According to DFT-PBE, Li₂AuBi intermetallic (space group F-43m, no. 216) (at 5 GPa) has a volume of 18.2 Å³/atom. Experimentally, Li2AuBi (F-43m) at ambient pressure has a volume of 18.38 Å³/atom (diffraction).
At the DFT-PBE level, the cesium indium vanadium phosphide Cs₄InVP₄ (space group I222, no. 23) shows a volume of 36.0 Å³/atom.
According to DFT-PBEsol, the silver lithium fluoride Ag₂Li₃F₅ (space group I4/mmm, no. 139) (at 3 GPa) has a volume of 10.0 Å³/atom.
At the PET-OMat-S (machine-learned potential) level, AlGa2N3 (space group P3m1) shows a shear modulus (Hill average) of 115.0 GPa, a Young's modulus (Hill average) of 282.9 GPa, an elastic constant C11 of 342.3 GPa, an elastic constant C12 of 105.4 GPa, an elastic constant C13 of 79.50 GPa and an elastic constant C33 of 360.5 GPa.
At the vdW-DF-C09 level, ordered Sn₀.₂₅Si₀.₅Ge₀.₂₅O₂ (space group P1, no. 1) shows a theoretical band gap of 3.21 eV.
At the DFT-PBEsol level, the calcium silicide CaSi₂ (space group Fm-3m, no. 225) shows a formation energy of 0.44 eV/atom. Experimentally, CaSi2 (R-3m) has a formation enthalpy of -151.04 kJ/mol.
At the DFT-PBEsol level, the lead oxide Pb₂O₃ (space group Cmcm, no. 63) ([100] axis strained uniaxially by +1%) (remark: doubtful) shows a hole mass (harmonic mean over directions) of 1.232 m_e.
At the PET-OMat-S (machine-learned potential) level, the scandium rhodium cobalt phosphide ScRh₃Co₃P₄ (space group Pm, no. 6) (remark: without LO-TO splitting) shows a highest zone-center phonon frequency of 469 cm-1.
According to MACE-MPA-0+D3(BJ) (machine-learned potential), ordered Sn₀.₅Si₀.₅O₂ (space group Ima2, no. 46) (remark: without LO-TO splitting) has a highest zone-center phonon frequency of 1058 cm-1.
According to DFT (LDA), Cs3MgBr5 (space group I4/mcm) (remark: doubtful) has a hole mass (harmonic mean over directions) of 1.971 m_e.
According to DFT-PBEsol, wurtzite CdSe (remark: without LO-TO splitting) has a highest zone-center phonon frequency of 190 cm-1.
According to DFT-r2SCAN, the iron oxide Fe₃O₄ (space group Fd-3m, no. 227) (remark: doubtful) has a volume of 10.8 Å³/atom. In the lab, it shows a volume of 10.54 Å³/atom (12 K, diffraction).
According to DFT-PBEsol, the lead calcium titanium oxide PbCaTi₂O₆ (space group Pmm2, no. 25) has a volume of 12.6 Å³/atom.
According to PBE+D3(BJ), AlB₅N₆ (space group P-62m, no. 189) has a lattice constant a of 4.527 Å, a lattice constant c of 6.423 Å, a density of 2.404 g/cm³, a mean distance to the nearest neighbour of 1.487 Å, a shortest distance from B to its first shell of neighbours of 1.412 Å and a longest distance from B to its first shell of neighbours of 1.510 Å.
According to PBE+D3(BJ), ordered WSe₀.₅Te₁.₅ (space group P-3m1, no. 164) has a lattice constant a of 3.442 Å, a lattice constant c of 27.02 Å, a density of 9.932 g/cm³ and a mean distance to the nearest neighbour of 2.664 Å.
According to r2SCANh, TiSiO₄ (space group P-42₁m, no. 113) has a theoretical smallest direct gap of 2.950 eV.
According to DFT (LDA), W₂MoGeSi₅ (space group Fmm2, no. 42) has a volume of 13.4 Å³/atom.
At the DFT (LDA) level, VCuI₂F (space group P2/m, no. 10) shows a net magnetic moment of 0.59 μB/atom.
At the MACE-MPA-0 (machine-learned potential) level, FePtPdNi (space group Pmmm) (+1% biaxial strain in the (001) plane) shows a volume of 13.8 Å³/atom.
According to DFT-PBEsol, Fe4HgPb (space group P-6m2) has a density of states within about 0.2 eV of the Fermi level of 0.987 states/eV per atom, a spin polarisation near the Fermi level of -57.83 % and a largest spin moment on one atom of 2.607 μB.
At the DFT-PBE level, the tantalum aluminum carbide Ta₃AlC₂ (space group P6₃/mmc, no. 194) (biaxial ε_∥ = -1.5%, (0001) plane) shows a strain normal to the (0001) plane of 0.965 %.
According to DFT-PBE, Y₄P₃F₃ (space group P2/m, no. 10) has a shear modulus (Hill average) of 24.09 GPa and a Young's modulus (Hill average) of 64.89 GPa.
At the PBE+D3(BJ) level, WMoS4 (space group C2/m) shows a volume of 17.4 Å³/atom.
According to DFT (LDA), an ultrathin sheet of ordered WTiS₀.₅Te₃.₅ has a density of states within about 0.2 eV of the Fermi level of 0.610 states/eV per atom.
According to DFT-PBE, an ultrathin sheet of ordered BiSbSe₀.₅Te₂.₅ has a mean electron effective mass of 0.10 m_e.
According to PBE+U, the thallium manganese fluoride Tl₄MnF₇ (space group I-4m2, no. 119) has a lattice constant a of 7.675 Å and a lattice constant c of 10.35 Å.
According to EAM (force field), Fe₂Pt₃AuNi₂ intermetallic (space group Pmm2, no. 25) has a bulk modulus of 196 GPa.
According to DFT-PBEsol, the lead zirconium tin oxide Pb₂ZrSnO₆ (space group I4/m, no. 87) (at 16 GPa) has a change in volume of -7.886 %.
At the r2SCAN+D3(BJ) level, In2SeS (space group P-6m2) shows a hole mass (harmonic mean over directions) of 0.284 m_e.
At the DFT-PBE level, GaAl₂P₂As (space group P3m1, no. 156) shows a volume of 21.9 Å³/atom.
According to DFT-PBE, the copper cadmium sulfide CuCdS₂ (space group P-4m2, no. 115) (lattice fixed to that of CuZnS₂) has a theoretical band gap of 0.00 eV.
At the DFT-PBE level, the titanium nickel silicide TiNiSi₄ (space group R-3m, no. 166) (remark: doubtful: it includes the strain energy of another functional's geometry) shows a formation energy of -0.33 eV/atom.